Task: estimate the vdW-DF3-opt1 result for diplatinum silicide (#225) (remark: without LO-TO splitting).
Answer: ω_max(Γ) 326 cm-1

In the lab, TiLaO3 (Pnma) shows a highest zone-centre phonon of 655 cm⁻¹ (300 K, polarized micro-Raman).
Task: estimate the PBEsol result for cubic perovskite TiLaO3 (remark: without LO-TO splitting).
Answer: ω_max(Γ) 642 cm-1

Task: estimate the MACE-MPA-0 (machine-learned potential) result for CaPbY4O8 (#216) (remark: without LO-TO splitting).
Answer: ω_max(Γ) 506 cm-1

Q: What does PBEsol give for K4Cu2PSb (#38) (remark: without LO-TO splitting)?
A: The ω_max(Γ) is 362 cm-1.

Q: What does PET-OMAD-S (machine-learned potential) give for Mg2Zn2Se3Te (#5) (remark: without LO-TO splitting)?
A: The ω_max(Γ) is 283 cm-1.

Q: What does PBEsol give for MgMnIrPt (#216) (remark: not the ground state; without LO-TO splitting)?
A: The ω_max(Γ) is 335 cm-1.

Q: What does Stillinger-Weber (force field) give for HgZn3S2Se2 (#160) (remark: without LO-TO splitting)?
A: The ω_max(Γ) is 452 cm-1.

Q: What does PET-OMat-S (machine-learned potential) give for TiRuRhIn (#216) (remark: without LO-TO splitting)?
A: The ω_max(Γ) is 203 cm-1.

Q: What does PET-OMat-S (machine-learned potential) give for TaNbW2C3 (#160) (remark: without LO-TO splitting)?
A: The ω_max(Γ) is 664 cm-1.

Q: What does PET-MAD-S 1.6 (machine-learned potential) give for ScRhIn5 (#123) (remark: without LO-TO splitting)?
A: The ω_max(Γ) is 192 cm-1.

Q: What does LDA give for CuIn2PSe2 (#119) (remark: without LO-TO splitting)?
A: The ω_max(Γ) is 320 cm-1.

Task: estimate the PBEsol result for Rb2HCl (#123) (remark: without LO-TO splitting).
Answer: ω_max(Γ) 383 cm-1

Q: What does PBEsol give for CoCu5 (#10) (remark: without LO-TO splitting)?
A: The ω_max(Γ) is 271 cm-1.

Q: What does MACE-MPA-0 (machine-learned potential) give for SrAuAl (#62) (remark: without LO-TO splitting)?
A: The ω_max(Γ) is 217 cm-1.

Task: estimate the LDA result for XeF2 (I4/mmm) (remark: without LO-TO splitting).
Answer: ω_max(Γ) 492 cm-1

Q: What does HSE06 give for Pt2ZnSi2 (#12) (remark: without LO-TO splitting)?
A: The ω_max(Γ) is 451 cm-1.

Q: What does SevenNet-l3i5 (machine-learned potential) give for Hf6CdBi2 (#189) (remark: doubtful: it relaxed to a cell whose proportions differ from the given one's by over 8%; without LO-TO splitting)?
A: The ω_max(Γ) is 180 cm-1.

Q: What does PET-OMAD-S (machine-learned potential) give for Ag7Ge (#225) (remark: without LO-TO splitting)?
A: The ω_max(Γ) is 181 cm-1.

Q: What does PET-MAD-S 1.6 (machine-learned potential) give for ScAl6GaAs8 (#156) (remark: without LO-TO splitting)?
A: The ω_max(Γ) is 388 cm-1.

Task: estimate the r2SCAN+D3(BJ) result for C22H12N2O2S (#2) (at 1.5 GPa) (remark: without LO-TO splitting).
Answer: ω_max(Γ) 3276 cm-1

Q: What does PBEsol give for PtRh3Al4 (#229) (remark: without LO-TO splitting)?
A: The ω_max(Γ) is 328 cm-1.

Q: What does PET-OMat-S (machine-learned potential) give for HgZn3SeTe3 (#38) (remark: without LO-TO splitting)?
A: The ω_max(Γ) is 167 cm-1.

Task: estimate the EAM (force field) result for Pt4AuNi5 (P4/mmm) (remark: without LO-TO splitting).
Answer: ω_max(Γ) 243 cm-1

Task: estimate the SevenNet-0 (machine-learned potential) result for Mn3PO7 (#160) (remark: without LO-TO splitting).
Answer: ω_max(Γ) 927 cm-1

Task: estimate the MACE-MPA-0 (machine-learned potential) result for Nb2TiWC4 (#156) (remark: without LO-TO splitting).
Answer: ω_max(Γ) 579 cm-1

Q: What does rVV10 give for InBi3STe5 (#8) (remark: without LO-TO splitting)?
A: The ω_max(Γ) is 199 cm-1.

Task: estimate the MACE-MPA-0 (machine-learned potential) result for Ba2SrRuO6 (#87) (remark: without LO-TO splitting).
Answer: ω_max(Γ) 689 cm-1

Q: What does rev-vdW-DF2 give for Sc2Zn2O5 (#164) (remark: without LO-TO splitting)?
A: The ω_max(Γ) is 570 cm-1.

Task: estimate the PET-OMat-S (machine-learned potential) result for Ti2Fe2RhNiAl2 (#115) (remark: without LO-TO splitting).
Answer: ω_max(Γ) 392 cm-1

Task: estimate the SevenNet-l3i5 (machine-learned potential) result for Ba3SrZn3H14 (P31m) (remark: without LO-TO splitting).
Answer: ω_max(Γ) 1770 cm-1

Q: What does PET-OMat-S (machine-learned potential) give for Mn5CoNi (#160) (remark: without LO-TO splitting)?
A: The ω_max(Γ) is 264 cm-1.

Task: estimate the PET-OMat-S (machine-learned potential) result for Hf2Co3NiSi4 (#115) (remark: without LO-TO splitting).
Answer: ω_max(Γ) 508 cm-1